DFT results

Compound & Space group & System & Functional & Remark & Result & experimental value \\
\hline
PbAuPdZr & F-43m & - & SCAN & - & density of states within about 0.2 eV of the Fermi energy 0.369 states/eV per atom; mean carrier speed at the Fermi energy 7.600 10⁵ m/s & - \\
Cd6S2Se3Te & Pm & +1.6% uniaxial strain along [001] & r²SCAN & - & atomic volume 28.8 A^3/atom & - \\
Co₂Pt₃Fe₂ & C2/m & - & r²SCAN & - & atomic volume 13.3 A^3/atom & - \\
bromoform (CHBr3) & P63 & - & HSE06+D3 & - & calculated lowest direct band-gap energy E_dir 5.236 eV & - \\
Sc₃As₄ & I-43d & - & GGA-PBEsol & - & ρ 5.486 g cm⁻³; average nearest-neighbor distance 2.760 Å; unit cell dimension a 8.073 Å; average Sc-site bond length (8 nearest neighbors) 2.795 Å & - \\
Sn₂SeO₅ & P-42₁c & - & LAK & doubtful & hole eff. mass (directional harmonic avg.) 2.327 m0 & - \\
Ru₄VSc₃ & R-3m & -1.5% biaxial strain in the (0001) plane & OFR2 & - & density of states within about 0.2 eV of the Fermi energy 0.572 states/eV per atom & - \\
SiSe₂ & P2₁/c & - & SevenNet-0+D3(BJ) (machine-learned potential) & - & atomic volume 26.3 A^3/atom & SiSe2 (Ibam): volume 28.25 Å³/atom (diffraction) \\